- In3 Ni1 Pd1 (P3m1): PET-OMat-S (machine-learned potential) stiffness matrix element C44 41.99 GPa, ν_H 0.311, polycrystalline P-wave velocity 4.017 km/s, shear sound speed (polycrystalline) 2.103 km/s, Debye temperature (elastic) 260.2 K
- Fe3 Se4 V1 (P-43m): HSE06 (remark: doubtful) maximum local spin moment 3.292 Bohr magnetons
- Cl2 Po1 Te1 (C2/m): r2SCAN+D3(BJ) average nearest-neighbor distance for polonium atoms 2.498 Å, average nearest-neighbor distance for tellurium atoms 2.938 Å
- Fe3 P1 Pd1 (Pm-3m): PET-OMat-S (machine-learned potential) formation enthalpy 0.3 eV/atom
- YVO4 (I41/amd), +1.5% uniaxial strain along [001]: PBEsol atomic volume 13 Å^3/atom; vs expt.: unstrained YVO4 (I41/amd): volume = 13.28 Å³/atom (diffraction)
- Ir1 Mg1 Zn2 (I4/mmm): optB86b-vdW atomic volume 14 Å^3/atom
- Ge1 S2 Sc4 Si1 (I-4m2): LDA electronic density of states near the Fermi level (within about 0.2 eV) 0.235 states/eV per atom
- Ag2 Cd1 Ge1 S1 Se1 Te2 (Cm): HSE06 calculated bandgap 0.5 eV